Crystal, Space group, System, experiment, Functional, Result
monoclinic Nb2O5, #10, under uniaxial strain of -3% in the [010] direction, "unstrained Nb2O5 (monoclinic, P2/m): band gap = 3.1 eV (powder, diffuse reflectance spectroscopy)", HSE06@PBE, calculated electronic band gap 3.8 eV
hexagonal AlAuSe2, #194, -, -, PBEsol+D3, volume 22 Å³/atom
SnPb3TeSe3, Cm, -, -, GGA-PBEsol, volume 30 Å³/atom
triclinic Al5GaO12W, #1, -, -, SevenNet-l3i5 (machine-learned potential), K0 197 GPa